1. half-Heusler PtTbSb: DFT (PBEsol) lattice parameter along the a axis 6.542 Å, D_calc 11.29 g/cm^3, mean NN distance 2.833 Å
2. Co3GeSi (Cmcm), -1.6% biaxial strain in the (001) plane: DFT (PBEsol) lattice parameter along the a axis 2.753 Å, unit cell dimension b 11.44 Å, lattice parameter c 7.308 Å, D_calc 8.013 g/cm^3, mean NN distance 2.283 Å, smallest first-neighbour distance of silicon 2.245 Å
3. C8H28F6N2O4V2 (P-1), at 1 GPa: r2SCAN+D3(BJ) lattice parameter along the a axis 6.815 Å, unit cell dimension b 7.872 Å, D_calc 1.765 g/cm^3, mean NN distance 1.206 Å, smallest first-neighbour distance of hydrogen 0.985 Å, maximum distance from H to its first-shell neighbors 1.087 Å [experiment: C8H28F6N2O4V2 (P-1): a = 7.012, b = 8.119, c = 9.047 Å (single crystal, single-crystal X-ray diffraction, on the paper's own axes)]
4. gamma-TaNO: r2SCAN meta-GGA lattice parameter along the a axis 13.09 Å, unit cell dimension b 3.864 Å, lattice parameter c 6.732 Å, D_calc 8.639 g/cm^3, mean NN distance 1.947 Å, cell angle beta (conventional cell) 107.7 degrees [experiment: a = 12.931, b = 3.874, c = 6.698 Å (powder X-ray diffraction, on the paper's own axes)]
5. VTiB2 (Amm2): r2SCAN meta-GGA lattice parameter along the a axis 3.001 Å, unit cell dimension b 3.137 Å, lattice parameter c 8.293 Å, D_calc 5.123 g/cm^3, mean NN distance 2.041 Å
6. NiCoSi2 (P2_1/m): r2SCAN meta-GGA lattice parameter along the a axis 4.711 Å, unit cell dimension b 2.848 Å, lattice parameter c 6.623 Å, D_calc 6.495 g/cm^3, mean NN distance 2.328 Å, cell angle beta (conventional cell) 90.03 degrees
7. GaNiSc (P-62m), -1.5% uniaxial strain along [1-100]: r2SCAN meta-GGA lattice parameter along the a axis 6.727 Å, lattice parameter c 3.491 Å, D_calc 6.251 g/cm^3, mean NN distance 2.552 Å, smallest first-neighbour distance of gallium 2.454 Å, maximum distance from Ga to its first-shell neighbors 3.021 Å
8. SnCuAgTe3 (P2_1/m), -0.8% uniaxial strain along [100]: r2SCAN meta-GGA lattice parameter along the a axis 8.293 Å, unit cell dimension b 4.340 Å, lattice parameter c 8.824 Å, D_calc 7.042 g/cm^3, mean NN distance 2.808 Å, smallest first-neighbour distance of tin 2.985 Å
9. C6H3I2NSe3 (P-1), +1.5% uniaxial strain along [010]: r2SCAN+D3(BJ) lattice parameter along the a axis 7.232 Å, unit cell dimension b 8.232 Å, lattice parameter c 10.00 Å, D_calc 3.504 g/cm^3, mean NN distance 1.484 Å, smallest first-neighbour distance of iodine 2.106 Å
10. Sn4Cu2Ni (R-3m), -1.5% biaxial strain in the (0001) plane: r2SCAN meta-GGA lattice parameter along the a axis 4.144 Å, lattice parameter c 27.04 Å, D_calc 8.181 g/cm^3, mean NN distance 2.578 Å, smallest first-neighbour distance of nickel 2.505 Å, maximum distance from Ni to its first-shell neighbors 2.637 Å
11. MnWCaP2 (I-4m2): DFT (PBEsol) lattice parameter along the a axis 3.918 Å, lattice parameter c 10.51 Å, D_calc 7.014 g/cm^3, mean NN distance 2.507 Å, smallest first-neighbour distance of tungsten 2.369 Å, maximum distance from W to its first-shell neighbors 2.369 Å
12. Al4PdNiMn2 (Pmmm), +4.5% biaxial strain in the (001) plane: DFT (PBEsol) lattice parameter along the a axis 2.944 Å, unit cell dimension b 6.692 Å, lattice parameter c 10.95 Å, D_calc 5.896 g/cm^3, mean NN distance 2.583 Å, smallest first-neighbour distance of manganese 2.599 Å
13. Pd2PtCoSi4 (Pm): DFT (PBEsol) lattice parameter along the a axis 5.401 Å, unit cell dimension b 3.430 Å, lattice parameter c 5.958 Å, D_calc 8.713 g/cm^3, mean NN distance 2.352 Å, cell angle beta (conventional cell) 90.33 degrees
14. La2O3-type U2N3: DFT (PBEsol) lattice parameter along the a axis 3.659 Å, lattice parameter c 5.668 Å, D_calc 13.09 g/cm^3, mean NN distance 2.275 Å [experiment: a = 3.7, c = 5.825 Å (β, La2O3 type, neutron diffraction), density = 12.24 g/cm³ (β, hexagonal, theoretical (full) density)]
15. Ba2BiSbO6 (R-3): DFT (PBEsol) lattice parameter along the a axis 6.071 Å, lattice parameter c 14.62 Å, D_calc 7.486 g/cm^3, mean NN distance 2.179 Å [experiment: a = 6.057, c = 14.781 Å (diffraction)]
16. NbTa3O6 (P-1): r2SCAN meta-GGA lattice parameter along the a axis 6.715 Å, unit cell dimension b 6.726 Å, lattice parameter c 6.737 Å, D_calc 8.878 g/cm^3, mean NN distance 2.022 Å, smallest first-neighbour distance of niobium 2.103 Å